Calculated properties

According to DFT-r2SCAN, RuPdP (F-43m) has an E_form of -0.53 eV/atom.

At the DFT-HSE06 level, LaCuPb (P63mc) (on the lattice of DyCuPb) shows a computed Eg of 0.00 eV.

According to DFT-PBEsol, rhombohedral strontium nickel oxide Sr3NiO4 (R-3c) has an average volume per atom of 15.2 A^3/atom.

At the DFT-r2SCAN level, monoclinic Hg3Zn2CdS3Se3 (Cm) shows a me* of 0.06 mₑ.

At the MACE-MPA-0 (machine-learned potential) level, hexagonal barium cobalt silicide BaCo2Si (P6_3/mmc) shows a compression modulus of 86 GPa.

At the DFT-HSE06 level, cubic Hf-Mo compound HfMo2 (Fd-3m) shows a computed Eg of 0.00 eV. As measured, HfMo2 (Laves) has a band gap of 0 eV (a metal, no gap).

According to DFT-r2SCAN, monoclinic zirconium vanadium carbide Zr5VC6 (C2/m) (-1.5% biaxial strain in the (001) plane) has a lattice parameter along the a axis of 5.583 Å, a unit cell dimension b of 9.672 Å, a lattice parameter c of 5.698 Å, a ρ_calc of 6.615 g/cm³, a mean NN distance of 2.252 Å and a minimum distance from Zr to its nearest neighbors of 2.293 Å.

According to DFT-PBEsol, CoAl5 (P4/mmm) (on the lattice of AgAl5) has a compression modulus of 59 GPa.

According to SevenNet-0 (machine-learned potential), rhombohedral Al5P2BiSb2 (R3m) has a compression modulus of 54 GPa.

According to PET-OMAD-S (machine-learned potential), monoclinic Hg2Zn2Se3Te (C2) has an average volume per atom of 26.7 A^3/atom.

At the DD-RSH-CAM level, orthorhombic indium gallium phosphide In2Ga3P5 (Imm2) (+1.6% biaxial strain in the (100) plane) shows a computed lowest direct bandgap of 1.631 eV. Measurements on Ga0.6In0.4P (alloy, F-43m) find an optical gap of 1.85 eV (continuous film 3-3.5 nm thick on GaP(111), ion-implanted and annealed, light absorption edge extrapolation).

According to DFT-HSE06, orthorhombic In3Al2Sb2As3 (Imm2) (+2% biaxial strain in the (010) plane) has a computed lowest direct bandgap of 0.527 eV.

At the MACE-MPA-0 (machine-learned potential) level, hexagonal Pu (P6_3/m) shows an average volume per atom of 21.2 A^3/atom. Experimentally, Pu (P21/m) has a volume of 20.03 Å³/atom (diffraction).

At the PBEsol+DMFT level, hexagonal Zr-Rh-Fe-Al compound Zr3RhFe2Al3 (P-62m) shows a computed Eg of 0.00 eV.

According to DFT-r2SCAN, rhombohedral CaSnC2O6 (R-3) (+3% biaxial strain in the (0001) plane) has a strain energy of 7.380 meV atom⁻¹ and an average in-plane stress (σxx + σyy)/2 (tensile > 0) of 3.139 GPa.

At the DFT-PBEsol level, hexagonal Pd-Au-Ni-In compound Pd2Au3NiIn3 (P-62m) (at 5 GPa) shows a DOS near EF (about ±0.2 eV) of 0.380 states/eV per atom.